Simulation summary

When CoNi₂PZr (space group F4̄3m) is calculated with r²SCAN+rVV10, the largest local moment is 2.14 μB, the magnetic polarization J is 0.29 T, the absolute spin polarisation at the Fermi level is 23 % and the energy gain of the FM state over the most stable alternative spin configuration is 34 meV per magnetic atom.
We ran r²SCAN on CoPV₆ (space group Pm3̄) and found that its largest local moment is 1.12 μB, its magnetic polarization J is 0.00 T, its absolute spin polarisation at the Fermi level is 0.00 % and its energy gain of the FM state over the most stable alternative spin configuration is -9 meV per magnetic atom.
When NiWO4 (space group I41md) is calculated with r²SCAN+U (remark: the magnetic order is undecided), the largest local moment is 1.69 μB, the magnetic polarization J is 0.36 T and the energy gain of the FM state over the most stable alternative spin configuration is 0.0 meV per magnetic atom. When NiWO4 (P2/c) is measured, the ordered moment is 2.25 μB (for Ni, by neutron diffraction, on a single crystal).
We ran PBEsol on Co₁₃Cu₅Y₆ (space group R3̄m) (remark: the magnetic order is undecided) and found that its largest local moment is 1.17 μB, its magnetic polarization J is 0.43 T, its absolute spin polarisation at the Fermi level is 47 % and its energy gain of the FM state over the most stable alternative spin configuration is 4 meV per magnetic atom.
When Fe₂NbRh₃ (space group P6̄2m) is calculated with r²SCAN, the largest local moment is 2.93 μB, the magnetic polarization J is 0.00 T, the absolute spin polarisation at the Fermi level is 0.00 % and the energy gain of the FM state over the most stable alternative spin configuration is -12 meV per magnetic atom.
We ran r²SCAN+rVV10 on CaMnS₂ (space group C2/c) and found that its largest local moment is 4.33 μB, its magnetic polarization J is 0.00 T and its energy gain of the FM state over the most stable alternative spin configuration is -51.2 meV per magnetic atom.
When Co8TeO10 (space group I-4m2) is calculated with r²SCAN+U+rVV10, the largest local moment is 2.48 μB, the magnetic polarization J is 0.00 T and the energy gain of the FM state over the most stable alternative spin configuration is -96 meV per magnetic atom.
We ran r²SCAN+U+rVV10 on Co₂O₅Sb₂ (space group P2₁/c) and found that its largest local moment is 2.49 μB, its magnetic polarization J is 0.00 T and its energy gain of the FM state over the most stable alternative spin configuration is -17 meV per magnetic atom.
We ran r²SCAN on KBaBi2MnFe3O10 (space group Imm2) and found that its largest local moment is 3.64 μB, its magnetic polarization J is 0.00 T and its energy gain of the FM state over the most stable alternative spin configuration is -291.1 meV per magnetic atom.
We ran r²SCAN on RuSiTi₂ (space group P31m) and found that its largest local moment is 0.28 μB and its absolute spin polarisation at the Fermi level is 3 %.
When chromium dioxide (space group I4̄2d) is calculated with r²SCAN+U, the largest local moment is 1.65 μB, the magnetic polarization J is 0.46 T, the absolute spin polarisation at the Fermi level is 100 % and the energy gain of the FM state over the most stable alternative spin configuration is 22 meV per magnetic atom. Measurements on CrO2 (P42/mnm) find a saturation magnetisation of 0.647 T (298 K).
When Al₁₆CoFe₃Nb₃Sc (space group P4mm) is calculated with r²SCAN (remark: the magnetic order is undecided), the largest local moment is 2.23 μB, the magnetic polarization J is 0.17 T and the absolute spin polarisation at the Fermi level is 36 %.